## SrCdSnH2 (P3m1), (11-20) surface, 7.1 Å film
PBEsol results
surface energy: 0.61 J/m2

## NbWMoC<sub>3</sub> (No. 38), (010) facet, 5.9 Å thick film
PBEsol results
work function: 4.23 eV

## AuSn (No. 63), As<sub>Sn</sub> defect, biaxial ε<sub>∥</sub> = -1.5% on (11-20), doping level 1/16
PBEsol results
substitution energy: 0.70 eV

## tsumoite (BiTe), C<sub>i</sub><sup>0</sup> defect, 36-atom simulation cell
revPBE+D3(BJ) results
remark: doubtful: the moment doesn't fit the electron count, so bands are partly filled on this k-mesh
net spin moment of the cell: 1.152 μB
largest spin moment on one atom: 0.316 μB

## AlP (No. 119), V<sub>Al</sub><sup>0</sup> defect, -2% biaxial strain in the (001) plane, 32-atom supercell
PBEsol results
remark: doubtful
net spin moment of the cell: 0.408 μB
largest spin moment on one atom: 0.029 μB

## rock-salt EuO, H<sub>i</sub><sup>0</sup> defect, 32-atom simulation cell
r²SCAN results
net spin moment of the cell: 110.6 μB
largest spin moment on one atom: 6.552 μB

## β-quartz GeO<sub>2</sub>
PBE results
volume: 17.1 Å³/atom
observed: GeO2 (P42/mnm): volume = 9.26 Å³/atom (diffraction)

## ordered Si<sub>0.5</sub>Ge<sub>0.5</sub> (No. 15), Ge<sub>Si</sub><sup>0</sup> defect, 32-atom simulation cell
PBEsol results
density of states within about 0.4 eV of the Fermi level: 0.191 states/eV per atom

## Pd<sub>3</sub>PtGe<sub>2</sub>Si<sub>2</sub> (No. 6)
PBEsol results
volume: 15.3 Å³/atom

## L12 Ni<sub>3</sub>Fe, (111) facet, 8.2 Å thick film
PBE results
work function: 4.98 eV

## InGaSb2, (11-20) film, about 9 Å thick, with P for the outermost Sb
HSE06@PBE results
theoretical band gap: 1.57 eV

## ordered Hf<sub>2</sub>Al<sub>0.75</sub>Ga<sub>0.25</sub> (No. 89)
RPBE results
density of states within about 0.4 eV of the Fermi level: 0.966 states/eV per atom

## HfSiC<sub>2</sub> (No. 186), (11-20) facet, 5.0 Å thick film
HSE06@PBE results
ionization energy: 4.26 eV

## HfTi2N3 (P-3m1)
PBEsol results
volume: 10.0 Å³/atom

## SnGeSe2 (P21/m), sheet, 1 layer
rev-vdW-DF2 results
theoretical smallest direct gap: 1.196 eV

## ilmenite-type MgSnO3 (R-3), (0001) surface, 18.6 Å film
HSE06@PBE results
ionization energy: 7.28 eV

## hexagonal VB<sub>2</sub>
optB86b-vdW results
density of states within about 0.2 eV of the Fermi level: 0.416 states/eV per atom
mean Fermi velocity: 4.801 10⁵ m/s

## cubic Laves phase NbCo<sub>2</sub>, V<sub>Nb</sub><sup>0</sup> defect, supercell of 24 atoms, under niobium-rich conditions
PBE results
formation energy: 2.26 eV

## MoRu (P-6m2), (11-20) surface, 9.6 Å film
PBEsol results
mean distance to the nearest neighbour: 2.583 Å
distance between the film's outermost nuclei: 7.956 Å
shortest distance between two atoms: 2.537 Å

## In<sub>2</sub>BP<sub>2</sub>As (No. 119), In<sub>As</sub><sup>0</sup> defect, 30-atom cell, μ<sub>i</sub> = μ<sub>i</sub>(pure element)
MACE-MPA-0 (machine-learned potential) results
formation energy: 0.83 eV

## Zn<sub>5</sub>S<sub>3</sub>SeTe (No. 44)
Stillinger-Weber (force field) results
shear modulus (Hill average): 28.38 GPa
Young's modulus (Hill average): 76.75 GPa
Poisson's ratio (Hill average): 0.352
longitudinal speed of sound in a polycrystal: 5.146 km/s
transverse speed of sound in a polycrystal: 2.458 km/s
elastic Debye temperature: 292.6 K

## Sn<sub>2</sub>GeSe<sub>6</sub> (No. 12)
PBE+D3(BJ) results
volume: 24.3 Å³/atom

## SiGeN<sub>2</sub>O (No. 9)
r²SCAN results
remark: doubtful
hole mass (harmonic mean over directions): 5.032 m_e

## Fe<sub>3</sub>CoNi<sub>3</sub> (No. 44), (100) facet, 3.7 Å thick film
PBEsol results
work function: 4.42 eV

## W<sub>2</sub>Mo (No. 139), (001) facet, 14.2 Å thick film
r²SCAN results
work function: 4.06 eV

## Ru2Ir (Immm), (100) surface, 5.4 Å film
RPBE results
work function: 4.25 eV

## YSc<sub>2</sub>InN<sub>4</sub> (No. 119), (100) facet, 4.6 Å thick film
PBEsol results
surface energy: 1.00 J/m2

## α-Fe
PBEsol results
net magnetic moment: 2.19 μB/atom
observed: saturation moment per atom = 2.22 μB (magnetization)

## BiSb<sub>3</sub>SeTe<sub>5</sub> (No. 8), free-standing 2D crystal, layer count 1
HSE06@PBE results
ionization energy: 5.11 eV

## SnBiSbTe<sub>4</sub> (No. 12), free-standing 2D crystal, layer count 1
LDA results
remark: doubtful: it includes the strain energy of another functional's geometry
formation energy: -0.14 eV/atom

## Mg3ZnCd6In6 (P1)
PBEsol results
remark: doubtful: the cell and its end members may not have kept one structure
energy of mixing from Mg2Cd3In3 and Zn2Cd3In3 in the Cm structure: 4.094 meV/atom

## AgSbBr<sub>4</sub> (No. 10), free-standing 2D crystal, 2-layer slab
LDA results
mean electron effective mass: 0.43 m_e